First-principles data

Crystal & Symmetry & Case & Theory & Incompressibility [GPa] & experiment \\
\hline
scheelite-type BaWO4 & I41/a & started as I41/a & PBEsol & 63 & bulk modulus = 57 GPa (scheelite, powder x-ray diffraction under pressure) \\
BaCaPF & P4/nmm & - & PBEsol & 39 & - \\
intermetallic Nb₂Au & I4/mcm & - & PBEsol & 200 & - \\
KTiF₂Cl₂ & P4/mmm & - & PBEsol & 51 & - \\